Calculated properties

When Ga2CO (R3m, No. 160) is calculated with SevenNet-l3i5 (machine-learned potential), the C44 is 53.00 GPa. We ran MACE-MPA-0 (machine-learned potential) on CdSiCTe (P3m1, No. 156) and found that its C44 is 11.10 GPa, its Poisson's ratio (Hill) is 0.387, its polycrystalline longitudinal sound velocity is 3.596 km/s, its speed of sound (shear waves, polycrystal) is 1.544 km/s and its Debye temperature ΘD from the average sound velocity is 184.5 K. When PbSnBr6 (lead tin bromide) (P312, No. 149) is calculated with SevenNet-l3i5+D3(BJ) (machine-learned potential), the C44 is 2.24 GPa and the Poisson's ratio (Hill) is 0.363. When epsilon-TaN (P-62m, No. 189) is calculated with PET-OMat-S (machine-learned potential), the C44 is 192.5 GPa, the Poisson's ratio (Hill) is 0.256, the polycrystalline longitudinal sound velocity is 6.252 km/s, the speed of sound (shear waves, polycrystal) is 3.579 km/s and the Debye temperature ΘD from the average sound velocity is 523.5 K. When SiC (P3m1, No. 156) is calculated with PET-MAD-S 1.6 (machine-learned potential), the C44 is 124.3 GPa, the Poisson's ratio (Hill) is 0.176, the polycrystalline longitudinal sound velocity is 11.54 km/s, the speed of sound (shear waves, polycrystal) is 7.237 km/s and the Debye temperature ΘD from the average sound velocity is 1080 K. In experiments on SiC (P63mc), the longitudinal speed of sound is 12.13 km/s (ceramic, pressureless sintered Enhanced Hexoloy, residual porosity, density 3.156 g/cm3, ultrasonic). In experiments on SiC (phase not stated), the Poisson's ratio is 0.19 (298 K), the transverse speed of sound is 7.57 km/s (typical polycrystalline ceramic, density 3.16 g/cm3) and the Debye temperature is 1200 K (298 K). We ran DFT-PBEsol on fluorite-type Al2Pt and found that its C44 is 46.68 GPa. When Sn6BiAs3 (tin bismuth arsenide) (R-3m, No. 166) is calculated with PET-OMat-S (machine-learned potential), the C44 is 4.49 GPa. When Cd2K2PSb (P3m1, No. 156) is calculated with PET-MAD-S 1.6 (machine-learned potential), the C44 is 4.34 GPa and the Poisson's ratio (Hill) is 0.293. When intermetallic PtCuAl2 (P3m1, No. 156) is calculated with SevenNet-0 (machine-learned potential), the C44 is 28.96 GPa, the Poisson's ratio (Hill) is 0.415, the polycrystalline longitudinal sound velocity is 4.139 km/s, the speed of sound (shear waves, polycrystal) is 1.581 km/s and the Debye temperature ΘD from the average sound velocity is 216.2 K. When ZrHfO4 (zirconium hafnium oxide) (R-3m, No. 166) (constrained to the ZrTiO4 lattice) is calculated with MACE-MPA-0 (machine-learned potential), the C44 is 182.9 GPa, the Poisson's ratio (Hill) is 0.345, the polycrystalline longitudinal sound velocity is 7.337 km/s, the speed of sound (shear waves, polycrystal) is 3.571 km/s and the Debye temperature ΘD from the average sound velocity is 546.7 K. We ran SevenNet-0 (machine-learned potential) on Ba4MgCdSn2 (R-3m) and found that its C44 is 6.10 GPa. When GeSSe (P3m1, No. 156) is calculated with DFT (LDA), the C44 is 13.36 GPa and the Poisson's ratio (Hill) is 0.346. We ran PET-OMat-S (machine-learned potential) on intermetallic Mn3Ag2Cu (P3m1, No. 156) and found that its C44 is 30.21 GPa, its Poisson's ratio (Hill) is 0.312, its polycrystalline longitudinal sound velocity is 3.979 km/s, its speed of sound (shear waves, polycrystal) is 2.079 km/s and its Debye temperature ΘD from the average sound velocity is 282.6 K. We ran DFT-PBEsol on cubic TiPbO3 (Pm-3m, No. 221) and found that its C44 is 100.6 GPa, its Poisson's ratio (Hill) is 0.279, its polycrystalline longitudinal sound velocity is 6.209 km/s, its speed of sound (shear waves, polycrystal) is 3.441 km/s and its Debye temperature ΘD from the average sound velocity is 497.6 K. When it is measured, the C44 is 62 GPa (cubic paraelectric, 783 K). When TiPbO3 (phase not stated) is measured, the Poisson's ratio is 0.2 (approximate, ceramic with TiPbO3 main phase). When TiPbO3 (P4mm) is measured, the Debye temperature is 337 K (polycrystal, calorimetric, specific heat). When bcc Ta (under 2 GPa pressure) is calculated with DFT-PBE, the C44 is 80.17 GPa, the Poisson's ratio (Hill) is 0.345, the polycrystalline longitudinal sound velocity is 4.246 km/s, the speed of sound (shear waves, polycrystal) is 2.064 km/s and the Debye temperature ΘD from the average sound velocity is 262.8 K. As measured, Ta (Im-3m) at ambient pressure has a C44 of 81.8 GPa (single crystal, 298 K, adiabatic), a longitudinal speed of sound of 4159 m/s (293 K), a transverse speed of sound of 2.03 km/s and a Debye temperature of 247 K (extrapolated to infinite temperature). As measured, Ta (bcc, Im-3m) at ambient pressure has a Poisson's ratio of 0.35 (soft annealed). When PtHf4C4Sn (P3m1) is calculated with PET-OMat-S (machine-learned potential), the C44 is 22.29 GPa, the Poisson's ratio (Hill) is 0.392, the polycrystalline longitudinal sound velocity is 4.046 km/s, the speed of sound (shear waves, polycrystal) is 1.704 km/s and the Debye temperature ΘD from the average sound velocity is 220.1 K. When wurtzite InAs is calculated with GFN1-xTB (tight binding), the C44 is 11.08 GPa, the Poisson's ratio (Hill) is 0.375, the calculated Vickers hardness (empirical relation) is 2.187 GPa, the polycrystalline longitudinal sound velocity is 3.599 km/s, the speed of sound (shear waves, polycrystal) is 1.608 km/s and the Debye temperature ΘD from the average sound velocity is 177.6 K. In the lab, InAs (F-43m) shows a Poisson's ratio of 0.28 (polycrystal), a longitudinal speed of sound of 4.2 km/s, a transverse speed of sound of 2.35 km/s and a Debye temperature of 249 K (bulk value). In the lab, InAs (sphalerite, F-43m) shows a Vickers hardness of 3.3 GPa. When wurtzite InN (P63mc) is calculated with DFT (LDA) (remark: doubtful), the C44 is 48.73 GPa, the Poisson's ratio (Hill) is 0.330, the calculated Vickers hardness (empirical relation) is 8.377 GPa, the polycrystalline longitudinal sound velocity is 5.584 km/s, the speed of sound (shear waves, polycrystal) is 2.814 km/s and the Debye temperature ΘD from the average sound velocity is 378.7 K. Measurements on it find a Vickers hardness of 11.2 GPa and a Debye temperature of 660 K (wurtzite, calorimetric, calorimetry). Measurements on InN (P63mc) find a C44 of 55 GPa (film, grazing-incidence inelastic x-ray scattering). When Hg2SSe (P-4m2, No. 115) (constrained to the Cd2SSe lattice) is calculated with DFT-PBEsol, the C44 is 13.49 GPa, the Poisson's ratio (Hill) is 0.423, the polycrystalline longitudinal sound velocity is 3.172 km/s, the speed of sound (shear waves, polycrystal) is 1.160 km/s and the Debye temperature ΘD from the average sound velocity is 131.9 K. We ran MACE-MPA-0 (machine-learned potential) on Ga2NP (P3m1) and found that its C44 is 31.28 GPa, its Poisson's ratio (Hill) is 0.273, its calculated Vickers hardness (empirical relation) is 5.460 GPa, its polycrystalline longitudinal sound velocity is 4.931 km/s, its speed of sound (shear waves, polycrystal) is 2.757 km/s and its Debye temperature ΘD from the average sound velocity is 361.9 K. When CuCa2AsO4 (P4/mmm, No. 123) is calculated with MACE-MPA-0 (machine-learned potential), the C44 is 19.31 GPa, the Poisson's ratio (Hill) is 0.307, the polycrystalline longitudinal sound velocity is 5.947 km/s, the speed of sound (shear waves, polycrystal) is 3.140 km/s and the Debye temperature ΘD from the average sound velocity is 441.8 K. When PtNiSi (platinum nickel silicide) (P6_3/mmc, No. 194) is calculated with PET-OMat-S (machine-learned potential), the C44 is 71.17 GPa. When RuCoNiSi6 (ruthenium cobalt nickel silicide) (I4mm, No. 107) is calculated with MACE-MPA-0 (machine-learned potential), the C44 is 70.69 GPa, the Poisson's ratio (Hill) is 0.396, the polycrystalline longitudinal sound velocity is 6.597 km/s, the speed of sound (shear waves, polycrystal) is 2.734 km/s and the Debye temperature ΘD from the average sound velocity is 383.8 K. When FeMn3PtNi3 (P-4m2) is calculated with PET-OMat-S (machine-learned potential), the C44 is 95.45 GPa.